Simulation summary

1. Mg4Sn3GeN8 [P1]: DD-PBE0 calculated minimum direct band gap 2.921 eV
2. ZrNb3C4 [Pmmm]: OFR2 V/N 11.6 Å³ per atom
3. niobium silicide (Nb<sub>3</sub>Si<sub>2</sub>) [P4/mbm]: PBEsol+DMFT largest persistent d-electron local moment in the paramagnet 0.125 Bohr magnetons, max. instantaneous d moment 1.732 Bohr magnetons, mass enhancement factor 1.102
4. Ti-W-Cu compound TiWCu [P4/nmm]: DFT (PBEsol) B<sub>0</sub> 198 GPa
5. Ba-Ca-Ag-Sn compound BaCaAg<sub>2</sub>Sn<sub>2</sub> [Imm2]: hybrid DFT (HSE06) enthalpy of formation -0.54 eV/atom
6. scandium zirconium fluoride (ScZrF<sub>6</sub>) [Fm-3m]: MS0 enthalpy of formation -3.70 eV/atom
7. Nb2MoRu9 [P-3m1]: DFT (PBEsol) V/N 14.1 Å³ per atom
8. MoHfSi<sub>2</sub>C<sub>4</sub> [P3m1], biaxial ε<sub>∥</sub> = -1%, (0001) plane: DFT (r2SCAN) V/N 12.2 Å³ per atom
9. B19 TiPd [Pmma], +2.25% shear strain between [001] and [100]: hybrid DFT (HSE06) electronic density of states near the Fermi level (within about 0.2 eV) 0.773 states/eV per atom, Fermi velocity averaged over the Fermi surface 3.884 10⁵ m/s, total energy per atom referenced to zero strain 0.795 meV per atom, tangential stress 0.788 GPa
10. trigonal GST-147: HISS calculated minimum direct band gap 0.638 eV
11. Ta-Mo compound Ta<sub>4</sub>Mo [R-3m]: SevenNet-l3i5 (machine-learned potential) (remark: without LO-TO splitting) highest optical phonon frequency at Γ 166 cm-1
12. cesium silver sulfide (CsAgS) [P-6m2]: DFT (PBEsol) θ<sub>D</sub> from elastic constants 205.2 K
13. Cl [P21/c], at 1.5 GPa: BEEF-vdW (remark: doubtful: it relaxed to a cell whose proportions differ from the given one's by over 8%) calculated minimum direct band gap 2.667 eV
14. L12 Ag<sub>3</sub>Au [Pm-3m]: EAM (force field) (remark: without LO-TO splitting) highest optical phonon frequency at Γ 172 cm-1
15. NaGeAs [R3m]: HSEsol calculated minimum direct band gap 1.119 eV
16. indium aluminum phosphide (InAlP<sub>2</sub>) [P-4m2], biaxial ε<sub>∥</sub> = +1%, (110) plane: hybrid DFT (HSE06) calculated minimum direct band gap 2.441 eV [experiment: Al0.5In0.5P (alloy, F-43m): smallest direct gap 2.69 eV (film, 5 K)]
17. NiMnBaSbAs [C222<sub>1</sub>]: DFT (r2SCAN) V/N 23.6 Å³ per atom
18. AlCuSiSe<sub>4</sub> [I-4]: DFT (PBEsol) zero-frequency electronic refractive index (directional average) 2.800
19. Ca-Pd-Ga-Sn compound CaPdGa<sub>2</sub>Sn [I4mm]: DFT (r2SCAN) (remark: without LO-TO splitting) highest optical phonon frequency at Γ 190 cm-1
20. InGeTe2 [R-3m], +1% uniaxial strain along [1-100]: hybrid DFT (HSE06) minimum optical phonon frequency ω<sub>min</sub> at the Γ point (imaginary modes negative) 18.85 cm-1
21. magnesium yttrium nitride (MgY<sub>3</sub>N) [Pm-3m], biaxial ε<sub>∥</sub> = +3%, (001) plane: DFT (PBEsol) V/N 23.3 Å³ per atom
22. Mg2SiO4 [I-42d]: rigid-ion Morse (force field) V/N 11.6 Å³ per atom [experiment: Mg2SiO4 (Pnma): volume 10.37 Å³/atom (295 K, diffraction)]
23. Cu-Ag compound Cu<sub>3</sub>Ag [P-6m2]: WC V/N 12.9 Å³ per atom
24. orthorhombic lanthanum tantalate, +2% [010] uniaxial strain: DFT (PBEsol) static dielectric constant 47.1 [experiment: unstrained LaTaO4 (monoclinic P21/c): static permittivity 21.2 (ceramic, 300 K, infrared reflectivity fit)]
25. hafnium titanium nitride (Hf<sub>2</sub>Ti<sub>2</sub>N<sub>3</sub>) [Imm2]: DFT (r2SCAN) enthalpy of formation -1.65 eV/atom
26. titanium molybdenum sulfide (TiMoS<sub>4</sub>) [R3m], -2.4% [1-100] uniaxial strain, lateral dimensions fixed: r2SCAN+D3(BJ) calculated band gap 0.00 eV
27. scandium aluminum nitride (Sc<sub>3</sub>AlN<sub>4</sub>) [Pm-3m], P = 6 GPa: DFT (PBEsol) V/N 10.3 Å³ per atom
28. AgInTe2O8 [C2/m], on the lattice of AgInSe2O8: hybrid DFT (HSE06) calculated minimum direct band gap 1.828 eV
29. Mg-Ir compound MgIr<sub>3</sub> [Imm2], ε<sub>biax</sub> = -2.25% in the (001) plane, all other strains zero: vdW-DF-cx electronic density of states near the Fermi level (within about 0.2 eV) 0.440 states/eV per atom, Fermi velocity averaged over the Fermi surface 5.852 10⁵ m/s, total energy per atom referenced to zero strain 31.42 meV per atom, avg. in-plane stress (+ = tension) -16.45 GPa
30. In6P2As3Sb [P-4m2]: PET-OMAD-S+D3(BJ) (machine-learned potential) B<sub>0</sub> 59 GPa
31. GaCu<sub>2</sub>BS<sub>4</sub> [I-4], +4.5% [100] uniaxial strain, lateral dimensions fixed: PET-OMAD-S+D3(BJ) (machine-learned potential) minimum optical phonon frequency ω<sub>min</sub> at the Γ point (imaginary modes negative) 81.78 cm-1
32. zinc-blende indium phosphide, biaxial ε<sub>∥</sub> = -0.75%, (110) plane: Vashishta (force field) total energy per atom referenced to zero strain 1.094 meV per atom, avg. in-plane stress (+ = tension) -0.929 GPa